We ran DFT-r2SCAN on Cu substituting for Au in Heusler ZrAu2In (Fm-3m) (1 in 16) and found that its substitution energy E_sub is 0.65 eV.
We ran DFT-PBEsol on a neutral Ni vacancy (site 3 of 3) in InZn4Ni5 (P4/mmm, tetragonal) (40-atom simulation cell) and found that its near-Fermi-level density of states (DOS, window half-width ≈ 0.4 eV) is 0.485 states/eV per atom.
When MnTiO4 (P2/c, monoclinic) is calculated with PBEsol+U (remark: not the ground state), the net spin moment is 0.50 μB per atom.
When substitutional Si on the Ge site in Ga3PdCa3Ge2 (P31m, trigonal) (1 in every 6 substituted) is calculated with optB88-vdW, the near-Fermi-level density of states (DOS, window half-width ≈ 0.4 eV) is 0.358 states/eV per atom.
When LaRh2NiB (P2/m) is calculated with DFT-PBEsol, the near-Fermi-level density of states (DOS, window half-width ≈ 0.4 eV) is 0.229 states/eV per atom.
When substitutional Ca on the K site in NbKRb2O4 (I-42m, tetragonal) (1 in every 4 substituted) is calculated with OFR2, the substitution energy E_sub is -0.03 eV.
We ran BEEF-vdW on ordered HgSn0.5Ge0.5P2 (I-4, tetragonal) and found that its V/N is 25.2 Å3/atom.
When a neutral Sr vacancy in Al2SrTe4 (I422, tetragonal) (28-atom simulation cell) is calculated with DFT-HSE06, the calculated widest DOS gap near the Fermi level EF is 2.104 eV and the calculated ε(lowest unoccupied) − ε(highest occupied) is 0.000 eV.
When In2Co (Fddd) is measured, the volume is 18.46 Å³/atom (diffraction). We ran DFT-PBEsol on In2Co (Fddd, orthorhombic) and found that its V/N is 17.7 Å3/atom.
We ran DFT-PBEsol on a (10-11)-oriented Sn4AgRh2 surface (R-3m, rhombohedral) (3.6 Å thick) and found that its near-Fermi-level density of states (DOS, window half-width ≈ 0.2 eV) is 0.712 states/eV per atom.
When a neutral H vacancy (2-fold site) in CrRb2H5 (P4/mmm, tetragonal) (relative to the pure elements, supercell of 32 atoms) is calculated with r²SCAN+rVV10 (remark: not the ground state), the E_form is 0.94 eV.
When Al2Ga8Zn (P4/mmm, tetragonal) is calculated with mBEEF, the near-Fermi-level density of states (DOS, window half-width ≈ 0.4 eV) is 0.364 states/eV per atom.
We ran HISS on a (110)-cut slab of thorium monoantimonide (ThSb) (≈11 Å thick, Th → Gd substitution at the outermost Th sites) and found that its near-Fermi-level density of states (DOS, window half-width ≈ 0.2 eV) is 0.415 states/eV per atom, its spin polarisation in the vicinity of the Fermi level is 24.88 % and its largest atomic spin magnetic moment is 7.213 μB.
We ran r²SCAN+D3(BJ) on a (001)-oriented Ag5Pd4 surface (I4/mmm, tetragonal) (4.0 Å thick) (remark: doubtful: the k-mesh, or the interpolation on it, may be too coarse) and found that its work function is 4.64 eV.
When substitutional Cu on the Pt site in In2Pt3 (P6_3/mmc, hexagonal) (1 in every 24 substituted) is calculated with DFT-PBEsol, the near-Fermi-level density of states (DOS, window half-width ≈ 0.4 eV) is 0.229 states/eV per atom.
We ran DFT-r2SCAN on substitutional Pt on the In site in InPd (Pm-3m, cubic) (1 in every 16 substituted) (remark: doubtful) and found that its substitution energy E_sub is 0.54 eV.
Experimentally, undoped B (β-rhombohedral, R-3m) has a band gap of 1.56 eV. When S substituting for B (7-fold site) in α-B (R-3m) (8.33% S) is calculated with DFT-HSE06, the calculated widest DOS gap near the Fermi level EF is 0.481 eV, the calculated ε(lowest unoccupied) − ε(highest occupied) is 0.470 eV, the total spin moment ms of the cell is 1 μB and the largest atomic spin magnetic moment is 0.311 μB.
When a neutral Ga vacancy (next to 1 Fe, 9 Ga and 1 Mn) in MnFeGa12 (Amm2) (28-atom cell, from the pure elements) is calculated with optB86b-vdW (remark: doubtful: it includes the strain energy of another functional's geometry), the E_form is -0.35 eV.
We ran PET-MAD-S 1.6 (machine-learned potential) on a (010)-oriented Nb2Ta surface (Cmmm, orthorhombic) (20.8 Å thick) and found that its surface energy is 2.37 J/m^2.
When substitutional vanadium on the Mg site in magnesium germanium phosphide (MgGeP2) (I-42d, tetragonal) (1 in every 8 substituted) is calculated with PBEsol+SOC, the total spin moment ms of the cell is 2.999 μB, the largest atomic spin magnetic moment is 2.182 μB and the largest single-atom μ_orb (magnitude) is 0.050 μB.
We ran DFT-r2SCAN on a neutral Ti vacancy (site 2 of 2) in ordered Zr0.25Ti0.75O2 (P-4m2, tetragonal) (48-atom simulation cell) and found that its mean radial shift ⟨Δr⟩ of the defect's first neighbours (negative if inward) is 0.256 Å and its largest displacement magnitude among host-lattice atoms is 0.606 Å.
When a neutral Cs vacancy in ordered Cs0.5K0.5MgSb (P4mm, tetragonal) (24-atom simulation cell) is calculated with LAK, the calculated widest DOS gap near the Fermi level EF is 1.534 eV and the calculated ε(lowest unoccupied) − ε(highest occupied) is 0.000 eV.
We ran DFT-r2SCAN on TiMn2O6 (P-31m) (remark: not the ground state) and found that its direction-averaged hole mass mh (harmonic mean) is 1.282 m_0 and its largest atomic spin magnetic moment is 2.580 μB.
We ran DFT (LDA) on Rb substituting for Cs in CsNO2 (P3121) (1 in 9) (remark: doubtful: it includes the strain energy of another functional's geometry) and found that its substitution energy E_sub is 0.06 eV.
When a (001)-oriented TiTa2O6 surface (P4_2/mnm, tetragonal) (13.3 Å thick) is calculated with DFT-HSE06 (remark: doubtful: it includes the strain energy of another functional's geometry), the surface energy is 1.44 J/m^2.
When Pd5HfSc4 (P4/mmm, tetragonal) is calculated with PET-OMat-S (machine-learned potential), the formation energy is -0.84 eV/atom.
We ran DFT-HSE06 on the (100) surface of AgAl (P4/mmm) (10.0 Å film) and found that its work function is 4.18 eV.
We ran DFT-PBEsol on substitutional Ga on the Ti site in AgTi2 (I4/mmm, tetragonal) (1 in every 18 substituted) and found that its near-Fermi-level density of states (DOS, window half-width ≈ 0.4 eV) is 0.781 states/eV per atom.
We ran PET-MAD-S 1.6 (machine-learned potential) on a (0001)-oriented Mo4W3Nb2 surface (P-3m1, trigonal) (16.6 Å thick) and found that its surface energy is 3.41 J/m^2.
We ran HSEsol on Au5Ba2As3 (P-4m2, tetragonal) and found that its near-Fermi-level density of states (DOS, window half-width ≈ 0.4 eV) is 0.263 states/eV per atom.
When substitutional Ta on the W site (site 2 of 3) in MoW5V6 (C2/m, monoclinic) (1 in every 10 substituted) is calculated with DFT-r2SCAN, the a is 7.511 Å, the cell parameter along the b axis is 13.04 Å, the lattice parameter c is 4.340 Å, the average bond length at the dopant site (8 nearest neighbors) is 2.696 Å and the volumetric strain based on volume per atom is 0.732 %.
When a (11-20)-oriented GaAuS2 surface (R-3m, rhombohedral) (7.2 Å thick) is calculated with DFT-HSE06, the nearest-neighbor distance averaged over all atoms is 2.300 Å, the vertical distance between the film's topmost and bottommost nuclei is 7.143 Å and the minimum interatomic distance is 2.283 Å.